{"compound": "CuSiO3", "space_group": "Pmma", "method": "rVV10", "remark": "not the ground state", "cell volume per atom [Å³/atom]": 11.8, "observed": "CuSiO3 (R-3): volume 15.50 Å³/atom (diffraction)"}
{"compound": "AlBN2", "space_group": "R3m", "system": "uniaxial [0001] strain of +1.6%, laterally clamped", "method": "r2SCAN", "average distance from each atom to its closest neighbor [angstrom]": 1.654, "minimum distance from Al to its nearest neighbors [angstrom]": 1.808, "distance from Al to its farthest first-shell neighbor [angstrom]": 1.899}
{"compound": "Ag2HgSiSe4", "space_group": "I-42m", "system": "+2.25% shear strain between [110] and [001]", "method": "PET-MAD-S 1.6 (machine-learned potential)", "remark": "without LO-TO splitting", "highest Γ-point phonon frequency [cm^-1]": 397}
{"compound": "LiCu3", "space_group": "Pm-3m", "system": "+2.4% shear strain between [110] and [001]", "method": "SevenNet-0 (machine-learned potential)", "strain energy per atom [meV/atom]": 1.298, "σ_shear [GPa]": 1.460}
{"compound": "NiAs-type CuSn", "system": "biaxial ε∥ = +1.2%, (10-10) plane", "method": "PET-OMAD-S (machine-learned potential)", "cell volume per atom [Å³/atom]": 18.5, "observed": "unstrained CuSn (P63/mmc): volume 19.33 Å³/atom (diffraction)"}
{"compound": "potassium lanthanum niobium oxide (KLa2NbO6)", "space_group": "C2/m", "system": "biaxial ε∥ = +2%, (001) plane", "method": "HSE06", "calculated bandgap [eV]": 5.29}
{"compound": "Zn3BeAt8", "space_group": "C2", "method": "r2SCAN+D3(BJ)", "Be–neighbour distance averaged over the 4 closest atoms [angstrom]": 2.543, "Zn–neighbour distance averaged over the 4 closest atoms [angstrom]": 2.716}
{"compound": "intermetallic LaPtIn3", "space_group": "I4mm", "method": "HISS", "frequency of the lowest Γ-point optical mode (negative values denote imaginary frequencies) [cm^-1]": 40.68}
{"compound": "Ti2CuAg3", "space_group": "P-6m2", "method": "MS1", "formation energy [eV atom⁻¹]": 0.00}
{"compound": "Cd3Hg2S2Te3", "space_group": "Imm2", "method": "HSE06", "cell volume per atom [Å³/atom]": 31.2}
{"compound": "Y2RuZn", "space_group": "P4/mmm", "method": "OFR2", "formation energy [eV atom⁻¹]": -0.37}
{"compound": "SnSb2O6", "space_group": "C2/c", "method": "r2SCAN", "remark": "doubtful: differences from other cells or methods may come from unequal k-meshes, smearings or other settings", "frequency of the lowest Γ-point optical mode (negative values denote imaginary frequencies) [cm^-1]": 66.23}
{"compound": "TlGaCl2F4", "space_group": "C2/m", "method": "BLYP", "cell volume per atom [Å³/atom]": 18.8}
{"compound": "sodium bismuth sulfide (Na3BiS4)", "space_group": "I-42m", "method": "evGW@r2SCAN", "calculated bandgap [eV]": 3.82}
{"compound": "scandium indium aluminum nitride (ScIn2AlN4)", "space_group": "P2/m", "method": "PBEsol", "incompressibility [GPa]": 203}
{"compound": "ScSO", "space_group": "Cmce", "method": "r2SCAN+rVV10", "calculated bandgap [eV]": 0.99}
{"compound": "CuPt-ordered In0.5Al0.5P", "system": "external pressure of 3 GPa", "method": "evGW0@r2SCAN", "calculated bandgap [eV]": 2.07, "observed": "In0.5Al0.5P (alloy, F-43m): smallest direct gap 2.69 eV (film, 5 K)"}
{"compound": "ordered Cd0.25Hg0.75Te", "space_group": "I-42m", "system": "shear strain of +4.5% between the [001] and [110] directions", "method": "PBEsol+D3(BJ)", "strain energy per atom [meV/atom]": 4.091, "σ_shear [GPa]": 0.874}
{"compound": "Cu2In4SbAsTe4", "space_group": "C222", "method": "r2SCAN", "volumetric mass density [g/cc]": 5.806, "average distance from each atom to its closest neighbor [angstrom]": 2.638, "length of lattice vector a [angstrom]": 6.284, "unit-cell edge length b [angstrom]": 18.74, "unit cell dimension c [angstrom]": 6.282, "mean bond length between the As site and its 4 nearest neighbours [angstrom]": 2.658}
{"compound": "ordered Mg0.75Zn0.25Se", "space_group": "Amm2", "system": "biaxial ε∥ = +2%, (010) plane", "method": "r2SCAN", "frequency of the lowest Γ-point optical mode (negative values denote imaginary frequencies) [cm^-1]": 29.09, "average ε∞": 4.531, "static refractive index n(0) averaged over directions": 2.129}
{"compound": "sodium yttrium silver selenide (NaY2AgSe4)", "space_group": "P2/m", "system": "-3% axial strain in the [010] direction", "method": "r2SCAN0", "calculated bandgap [eV]": 3.25}
{"compound": "MAX-phase InZr2N", "method": "PET-OMAD-S (machine-learned potential)", "remark": "without LO-TO splitting", "highest Γ-point phonon frequency [cm^-1]": 518}
{"compound": "HgMg4S2Se3", "space_group": "R3m", "method": "r2SCAN", "cell volume per atom [Å³/atom]": 25.4}
{"compound": "Zn2PBr", "space_group": "I-42d", "method": "PBEsol+U", "calculated bandgap [eV]": 1.86}
{"compound": "intermetallic TaPt2", "space_group": "Immm", "method": "HSE06", "DOS within ~0.2 eV of EF [states/eV per atom]": 0.420, "Fermi-surface average of vF [10⁵ m/s]": 7.435}
{"compound": "potassium scandium niobium oxide (KSc2NbO6)", "space_group": "R3", "method": "r2SCAN", "remark": "doubtful", "direction-averaged hole mass mh (harmonic mean) [m₀]": 2.004}
{"compound": "B3NP2", "space_group": "Imm2", "system": "+3% axial strain in the [010] direction", "method": "GFN1-xTB (tight binding)", "cell volume per atom [Å³/atom]": 9.9}
{"compound": "zirconium chromium nitride (ZrCrN)", "space_group": "P4/nmm", "method": "PBEsol", "formation energy [eV atom⁻¹]": -1.19}
{"compound": "Au5Sn", "space_group": "C2", "method": "PBEsol", "resistivity ρ at 300 K [μΩ·cm]": 13.2}
{"compound": "lithium magnesium bismuth oxide (Li3Mg2BiO6)", "space_group": "C2/m", "method": "MACE-MPA-0 (machine-learned potential)", "frequency of the lowest Γ-point optical mode (negative values denote imaginary frequencies) [cm^-1]": 112.6}
{"compound": "SnAg2BaS2Se2", "space_group": "C2", "method": "r2SCAN", "formation energy [eV atom⁻¹]": -0.91}
{"compound": "BaSr2O3", "space_group": "P-3m1", "method": "r2SCAN", "average electron effective mass [m₀]": 0.55}